DFT results

GGA-PBEsol run on ScInCdSe3 (Cmcm) finished: Debye temperature (elastic) = 192.7 K
r²SCAN run on Cs2NaP (P6_3/mmc) finished: average electron effective mass = 0.20 mₑ
r2SCAN+SOC run on Li2TlAsI6 (R-3), +2% uniaxial strain along [0001] finished: energy relative to the unstrained structure = 0.571 meV per atom, stress along the uniaxial loading direction (positive for tension) = 0.242 GPa
r²SCAN run on Fr2CdH4 (I4/mmm) finished: average electron effective mass = 0.32 mₑ
HISS run on Pb3SnSeS3 (Cm) (remark: doubtful: the cells may differ in a second way, such as a distortion that only some of them made, so their differences needn't come from the stated change) finished: average electron effective mass = 0.19 mₑ
CHGNet 0.3.0 (machine-learned potential) run on Rb2AsAgCl6 (Fm-3m), on the lattice of Rb2ScAgCl6 (remark: without LO-TO splitting) finished: highest-frequency Γ mode without LO–TO splitting = 271 cm-1
HSE run on AgNiSn (P4_2/mmc) (remark: without LO-TO splitting) finished: highest-frequency Γ mode without LO–TO splitting = 240 cm-1
GGA-PBEsol run on ZrPd2 (I4/mmm), on the lattice of TiPd2 (remark: without LO-TO splitting) finished: highest-frequency Γ mode without LO–TO splitting = 216 cm-1
MS0 run on Sc3As2S (P-3m1) finished: V/N = 20 Å^3/atom
optB88-vdW run on Ti6Nb2PdPt3 (I4mm) (remark: doubtful: it includes the strain energy of another functional's geometry) finished: ΔEf = -0.6 eV per atom
LDA (VWN) run on Ca4N2HCl (R-3m) finished: theoretical energy band gap = 2.2 eV
Stillinger-Weber (force field) run on ordered Cd0.2Zn0.8S0.6Te0.4 (R3m), under 2 GPa finished: V/N = 24 Å^3/atom
PET-OMat-S (machine-learned potential) run on nickel monosilicide (P6_3/mmc) (remark: without LO-TO splitting) finished: highest-frequency Γ mode without LO–TO splitting = 345 cm-1; vs experimental value: NiSi (Pnma): highest zone-centre phonon = 398 cm⁻¹ (film, Raman scattering at room temperature)
r²SCAN run on YTi2Rh3 (P4/mmm), lattice fixed to that of YHf2Rh3 finished: direction-averaged Drude plasma frequency = 3.191 eV, in-plane Drude plasma frequency = 3.743 eV, c-axis Drude plasma frequency = 1.591 eV, bulk resistivity × MFP, directional mean = 16.56 10⁻¹⁶ Ω m², ρλ perpendicular to the c-axis = 12.81 10⁻¹⁶ Ω m², out-of-plane (c-axis) ρλ product = 39.89 10⁻¹⁶ Ω m²
r2SCAN+D3(BJ) run on Sn2HfGeN4 (Cm) finished: theoretical Eg^dir = 1.831 eV
r2SCAN+SOC run on Y2ScAg3 (P4/mmm) finished: V/N = 22 Å^3/atom